First-principles data

crystal	symmetry	system	measured	functional	remark	result
LuPt2Al	Fm-3m, no. 225	at the lattice parameters of ScPt2Al	-	HSE12s	-	theoretical VBM–CBM gap 0.0 eV
C14 TaCo2	P63/mmc	+4.5% uniaxial strain along [11-20], other dimensions held	-	SevenNet-l3i5 (machine-learned potential)	-	E_strain 24.78 meV/atom; uniaxial stress σ (positive in tension) 13.24 GPa
Cd3S2Te	Cm, no. 8	-	-	HSE06	-	shortest center-to-vertex distance in the S coordination polyhedron 2.530 Å; longest S bond length in the first coordination shell 2.629 Å
Fe6PtPd	Fm-3m, no. 225	-	-	mBEEF	-	V/N 13 Å³/atom
CS2	P42/mnm, no. 136	biaxial ε_∥ = +2.25%, (001) plane	-	r2SCAN+D3(BJ)	-	V/N 27 Å³/atom
TiV4Cr	F-43m, no. 216	-	-	HSEsol	-	DOS within ~0.2 eV of E_F 1.100 states/eV per atom
SrIrRhO6	P312, no. 149	-	-	HSE06	doubtful: the run may have ended in a false, metastable or unconverged electronic or spin state	largest local magnetic moment (spin contribution) 1.320 μB
Fe4Ir2GaSn	P-4m2, no. 115	-	-	r2SCAN	-	total magnetic moment per atom 1.4 μB/atom
Ta3Si	I-4	-	-	LDA	-	DOS within ~0.4 eV of E_F 0.676 states/eV per atom
Cu2ZnSnS2Se2	Fmm2, no. 42	-	-	PBEsol	-	V/N 21 Å³/atom
CsNa2NbO4	I-42m	-	-	PET-MAD-S 1.6 (machine-learned potential)	-	lowest Γ-point phonon frequency excluding acoustic modes (imaginary reported as negative) 88.69 cm⁻¹
C14H10N4	P-1	-	-	LDA	-	theoretical VBM–CBM gap 1.9 eV
Hf2MoGe2	P4/mbm	-	-	PET-OMat-S (machine-learned potential)	-	C44 112.3 GPa; Poisson's ratio ν_H in the Hill approximation 0.246; v_L (polycrystal) 5.012 km/s; shear sound speed (polycrystalline) 2.907 km/s; Debye characteristic temperature from elastic data 369.4 K
CaTi2In4	I4/mmm, no. 139	-	-	r2SCAN	-	ΔE_f -0.3 eV/atom
Ba2Mg4GaSn3	P-4m2, no. 115	+0.5% [001] uniaxial strain	-	PET-OMat-S (machine-learned potential)	-	V/N 29 Å³/atom
karrooite (MgTi2O5)	Cmcm	-0.8% biaxial strain in the (010) plane	unstrained MgTi2O5 (Cmcm): volume = 11.37 Å³/atom (diffraction)	PET-OMAD-S (machine-learned potential)	-	V/N 11 Å³/atom
InAl5SbAs5	P3m1, no. 156	external pressure of 1 GPa	-	PBEsol	-	theoretical minimum direct band gap 0.539 eV
Fe7Cr6	R-3m, no. 166	biaxial ε_∥ = +2%, (0001) plane	-	MEAM (force field)	-	V/N 13 Å³/atom
NaAgI6	P-1, no. 2	-	-	PET-OMAD-S (machine-learned potential)	-	bulk modulus K 10 GPa
MgHg2Te3	Imm2, no. 44	-	-	HSE06	-	theoretical minimum direct band gap 1.029 eV
Fe6GeO8	Fm-3m, no. 225	external pressure of 6 GPa	-	LDA	-	DOS within ~0.4 eV of E_F 0.949 states/eV per atom; spin polarisation near the Fermi level -95.40 %; largest local magnetic moment (spin contribution) 1.739 μB
HfNb2Pd15Si3	Cmmm, no. 65	-0.8% [010] uniaxial strain	-	HSE06	-	theoretical VBM–CBM gap 0.0 eV
Ba2CuNi3P8	P-4m2, no. 115	-3.6% axial strain along [110] at fixed cross-section	-	GAM	-	DOS within ~0.4 eV of E_F 0.319 states/eV per atom; E_strain 11.87 meV/atom; uniaxial stress σ (positive in tension) -5.839 GPa
Ge3As2Sb	C2/m, no. 12	+3% biaxial strain parallel to (001), zero out-of-plane strain	-	HSEsol	-	theoretical minimum direct band gap 0.596 eV
Mg2CoAs2O8	P-1, no. 2	-	-	PBEsol	-	V/N 12 Å³/atom
Mg2CdSn3O6	Cm, no. 8	+4.5% [100]/[010] shear strain	-	r2SCAN+D3(BJ)	-	electron band mass 0.29 mₑ
MgLa3Ce3Sn	P-4m2, no. 115	+3% biaxial strain parallel to (110), zero out-of-plane strain	-	PBEsol	-	DOS within ~0.2 eV of E_F 3.089 states/eV per atom; spin polarisation near the Fermi level 45.91 %; largest local magnetic moment (spin contribution) 0.920 μB; E_strain 14.61 meV/atom; mean in-plane normal stress in the tension-positive convention 2.653 GPa
BaRh2Sn	R-3m, no. 166	-	-	LDA	-	theoretical VBM–CBM gap 0.0 eV
PtCo4Ni3	Pmm2	-2% biaxial strain in the (010) plane	-	HISS	doubtful: the cells may be in different spin or electronic states, so their differences needn't come from the stated change	DOS within ~0.2 eV of E_F 0.301 states/eV per atom; spin polarisation near the Fermi level -30.18 %; largest local magnetic moment (spin contribution) 2.311 μB
Cd2SiO4	Pbam, no. 55	-	-	r2SCAN	-	ΔE_f -1.9 eV/atom
Na2MnSnSe4	I-4	-1.2% uniaxial strain along [001]	-	r2SCAN	-	total magnetic moment per atom 0.0 μB/atom
GaBN2	P3m1, no. 156	-	-	PBEsol	-	C13 108.3 GPa; C33 688.4 GPa; C44 127.3 GPa; Poisson's ratio ν_H in the Hill approximation 0.263; theoretical Vickers hardness (H_v, empirical model) 20.90 GPa; v_L (polycrystal) 9.038 km/s